{"formula": "ZrSi2O6", "sg": "C222, no. 21", "case": "P = 5 GPa", "xc": "PET-OMat-S (machine-learned potential)", "volume [Å³/atom]": 16.6}
{"formula": "Ti3Ag2Al", "sg": "P4/mmm", "xc": "PBEsol", "volume [Å³/atom]": 16.1}
{"formula": "scandium thiophosphate", "sg": "P-1, no. 2", "xc": "PET-OMAD-S+D3(BJ) (machine-learned potential)", "volume [Å³/atom]": 19.8}
{"formula": "B2 uranium antimonide", "measured": "USb (Fm-3m): volume 29.45 Å³/atom (diffraction)", "xc": "PBEsol", "volume [Å³/atom]": 24.6}
{"formula": "Zr2AuGa3", "sg": "R-3m, no. 166", "case": "(11-20) biaxial strain, ε = +2.4%", "xc": "PBEsol", "volume [Å³/atom]": 17.6}
{"formula": "Zr2CoGe2", "sg": "C2/m, no. 12", "case": "P = 15 GPa", "xc": "PBEsol", "volume [Å³/atom]": 15.2}
{"formula": "NiPt2PdSi4", "sg": "Pm, no. 6", "xc": "r2SCAN", "volume [Å³/atom]": 14.3}
{"formula": "Hf4MgC2As", "sg": "P-6m2, no. 187", "case": "+0.8% uniaxial strain parallel to [0001]", "xc": "PBEsol", "volume [Å³/atom]": 16.9}
{"formula": "Co4Al3Ni3", "sg": "P3m1, no. 156", "xc": "PET-OMat-S (machine-learned potential)", "volume [Å³/atom]": 11.9}
{"formula": "Co4Al3Si", "sg": "P4/mmm, no. 123", "case": "P = 2.5 GPa", "xc": "PBEsol", "volume [Å³/atom]": 10.9}
{"formula": "vacancy-ordered double perovskite cesium hexabromostannate", "sg": "Fm-3m, no. 225", "xc": "PET-MAD-S 1.6 (machine-learned potential)", "volume [Å³/atom]": 36.4}
{"formula": "Mn2FePtNi4Pd4", "sg": "P1, no. 1", "xc": "PET-OMat-S (machine-learned potential)", "volume [Å³/atom]": 13.4}
{"formula": "gallium antimonide", "sg": "Cmcm, no. 63", "xc": "PET-MAD-S 1.6 (machine-learned potential)", "volume [Å³/atom]": 23.9}
{"formula": "Tl2PbF2I4", "sg": "I4/mmm", "xc": "PBEsol", "volume [Å³/atom]": 30.9}
{"formula": "Fe3Se2", "sg": "Cmcm", "xc": "PET-OMat-S (machine-learned potential)", "volume [Å³/atom]": 14.6}
{"formula": "CrFe3", "sg": "Pmmn, no. 59", "xc": "MACE-MPA-0 (machine-learned potential)", "volume [Å³/atom]": 10.8}